First-principles data

Experiment gives Cu3VO4 (I-42m) an optical gap of 1.17 eV (roughly, at an unstated temperature, by diffuse reflectance, on a powder). GW (G0W0 from r2SCAN) gives Cu3VO4 in I-42m a calculated band gap Eg of 1.12 eV.
HSE06 hybrid DFT gives LiMn5Br12 in C2/m a calculated band gap Eg of 0.17 eV.
r2SCAN+rVV10 gives Cs2AgPuBr6 in P-3m1 a calculated band gap Eg of 1.09 eV.
HSE06 hybrid DFT gives K3ThF8 in Pm-3m a calculated band gap Eg of 0.25 eV.
HSE06 hybrid DFT predicts that Rb3NaV2Cl9 in C2/m has a calculated band gap Eg of 0.54 eV.
HSE06 hybrid DFT predicts that Na3Co2PdO6 in C2 has a calculated band gap Eg of 2.47 eV.
HSE06 hybrid DFT predicts that RbCeCdSe3 in Cmcm has a calculated band gap Eg of 3.00 eV.
GW (G0W0 from r2SCAN) gives ThSe2 in Pnma a calculated band gap Eg of 1.41 eV.
GW (G0W0 from r2SCAN) predicts that AgCuCdSiSe4 in I-4 has a calculated band gap Eg of 1.43 eV.
In the lab, Cu2ZnGeS4 (I-42m) shows a band gap of 2.25 eV (stannite, 300 K, direct). GW (G0W0 from r2SCAN) gives stannite Cu2ZnGeS4 a calculated band gap Eg of 1.64 eV.
GW (G0W0 from HSE06) predicts that Na2Cu2ZrS4 in C2/m has a calculated band gap Eg of 1.11 eV.
r2SCAN meta-GGA predicts that Li2CuNpSe4 in P2/m has a calculated band gap Eg of 0.00 eV.
GW (G0W0 from r2SCAN) predicts that LaAsO4 in I41/a has a calculated band gap Eg of 7.11 eV.
HSE06 hybrid DFT predicts that K2NaZnF6 in Fm-3m has a calculated band gap Eg of 1.00 eV.
GW (G0W0 from r2SCAN) predicts that CuHg2AlS4 in I-4 has a calculated band gap Eg of 1.20 eV.
GW (G0W0 from r2SCAN) gives Cu2HgO4 in I41/a a calculated band gap Eg of 0.96 eV.